DFT results

Q: What does DFT (PBEsol) give for CdZn₂BeS₄ (P4̄2m)?
A: The mean clamped-ion dielectric constant is 6.001, the directionally averaged long-wavelength refractive index is 2.450 and the refractive index difference ne − no is -0.021.

Q: What does vdW-DF3-opt2 give for SrBa₂As₂O₈ (R3̄m)?
A: The softest optical mode frequency at q = 0 (negative if unstable) is -47.08 cm-1.

Q: What does LAK give for ZnCdSn2P3As (P1) (-1% biaxial strain in the (001) plane)?
A: The calculated minimum direct band gap is 1.219 eV.

Task: estimate the PET-MAD-S 1.6 (machine-learned potential) result for ordered In₀.₈Ga₀.₂N (R3̄m).
Answer: enthalpy of formation 0.03 eV atom⁻¹

Task: estimate the r²SCAN+rVV10 result for CaMnBrCl5 (P1).
Answer: direction-averaged hole mass mh (harmonic mean) 2.255 m_0, maximum zone-centre phonon frequency ω_max of the modelled cell 347.9 cm-1, maximum local spin moment 3.034 μ_B and mixing energy relative to CaMnCl₆ and CaMnBr₆ in the C2 structure -1.455 meV/atom

Task: estimate the r²SCAN+D3(BJ) result for CdZnOS (Cc).
Answer: average volume per atom 17.3 Å^3/atom

Task: estimate the rSCAN result for InAu₄Sr (F4̄3m).
Answer: enthalpy of formation -0.44 eV atom⁻¹

Q: What does N12-SX give for YIn₃Sb₂Te₆ (Cm)?
A: The direction-averaged hole mass mh (harmonic mean) is 0.783 m_0 and the mixing energy relative to InYTe₂ and InSbTe₂ in the R3m structure is 0.207 meV/atom.

Q: What does DFT (PBEsol) give for Pt₃BaGe₂ (P6/mmm)?
A: The enthalpy of formation is -0.65 eV atom⁻¹.

Q: What does DFT-LDA give for Mg₂HgSSe₂ (P3m1)?
A: The average volume per atom is 25.0 Å^3/atom.

Task: estimate the DFT (PBEsol) result for BiKRbCs (F4̄3m).
Answer: me* 0.07 m_0

Task: estimate the r2SCAN meta-GGA result for SnAl₂ZnAs₄ (I4̄2m).
Answer: average volume per atom 24.0 Å^3/atom

Q: What does HSE06 hybrid DFT give for cobalt diboride (P6₃/mmc) (fixed RuB₂ cell)?
A: The softest optical mode frequency at q = 0 (negative if unstable) is 205.5 cm-1.

Task: estimate the DFT (PBEsol) result for SnAg₄Sb (P4mm).
Answer: calculated E_gap 0.00 eV

Q: What does HSE06 hybrid DFT give for Si₁₃C (I4̄m2) (fixed Ge₁₃C cell)?
A: The calculated minimum direct band gap is 0.614 eV.

Q: What does r2SCAN meta-GGA give for In₂ScKBr₆ (R3) (remark: doubtful)?
A: The me* is 2.84 m_0.

Q: What does DFT (PBEsol) give for Ga₂Ti₆C (P4/mmm) (-1% strain applied along the [001] axis)?
A: The average volume per atom is 14.7 Å^3/atom.

Task: estimate the DFT (PBEsol) result for SnCdF₆ (P312) (fixed MgSnF₆ cell).
Answer: low-frequency dielectric constant 9.9

Q: What does r2SCAN meta-GGA give for ordered Sn₀.₂₅Ge₀.₇₅ (R3m) (biaxially strained by +1% in the (0001) plane)?
A: The average volume per atom is 26.3 Å^3/atom.

Q: What does r2SCAN meta-GGA give for HgP₂ (Pna2₁) (-1.5% strain applied along the [001] axis)?
A: The average volume per atom is 22.9 Å^3/atom.

Q: What does r2SCAN meta-GGA give for Zr₂Mg (C2/m)?
A: The density of electronic states g(E) within roughly 0.4 eV on either side of the Fermi level is 0.743 states/eV per atom.

Task: estimate the DFT (PBEsol) result for Pb₂MgSe₃ (P3̄m1) (biaxially strained by +1.2% in the (0001) plane).
Answer: average volume per atom 26.0 Å^3/atom

Task: estimate the DFT (PBEsol) result for Pb₂Y (Cmcm) (biaxially strained by +1.5% in the (100) plane).
Answer: softest optical mode frequency at q = 0 (negative if unstable) 32.38 cm-1

Task: estimate the HSE06+BSE result for MgLiNaSe₂ (P3m1).
Answer: index of refraction at 589 nm (excitons included) 2.428

Q: What does r2SCAN meta-GGA give for tetragonal iron disilicide?
A: The density of electronic states g(E) within roughly 0.2 eV on either side of the Fermi level is 0.381 states/eV per atom and the ⟨vF⟩ is 2.621 10⁵ m/s.

Q: What does HSE06 hybrid DFT give for ordered Mg₀.₅Cd₁.₅Pd (P6/mmm)?
A: The density of electronic states g(E) within roughly 0.2 eV on either side of the Fermi level is 0.380 states/eV per atom, the Voigt–Reuss–Hill shear modulus is 24.07 GPa, the Hill-averaged Young's modulus is 65.41 GPa, the single-crystal elastic constant C11 is 89.61 GPa, the single-crystal elastic constant C12 is 61.32 GPa and the single-crystal elastic constant C13 is 63.28 GPa.

Q: What does HSE06 hybrid DFT give for CdZn3O4 (P-4m2) (+1% uniaxial strain along [001], other dimensions held)?
A: The calculated minimum direct band gap is 1.801 eV, the energy relative to the unstrained structure is 0.655 meV/atom and the applied uniaxial stress (σ > 0 for tension) is 1.614 GPa.
In the lab, CdZn3O4 (alloy, P63mc) shows a band gap of 2.46 eV (film, near-band-edge luminescence).

Task: estimate the HSE06 hybrid DFT result for RhMoZrHf (P4mm) (6 GPa).
Answer: softest optical mode frequency at q = 0 (negative if unstable) 91.30 cm-1

Task: estimate the MACE-MPA-0 (machine-learned potential) result for La4Si3GeO14 (Pm).
Answer: enthalpy of formation -3.23 eV atom⁻¹

Task: estimate the GFN1-xTB (tight binding) result for wurtzite beryllium telluride (P6₃mc).
Answer: softest optical mode frequency at q = 0 (negative if unstable) 87.79 cm-1

Q: What does DFT (PBEsol) give for AlInZnSeS₃ (P1)?
A: The enthalpy of formation is -0.80 eV atom⁻¹.

Task: estimate the r2SCAN meta-GGA result for gamma-InSe (R3m) (-2% uniaxial strain along [1-100]).
Answer: calculated E_gap 1.02 eV
In the lab, unstrained InSe (γ, R3m) shows a band gap of 1.25 eV (single crystal, 298 K, PL peak energy, exfoliated multilayer flake about 20 nm thick, photoluminescence).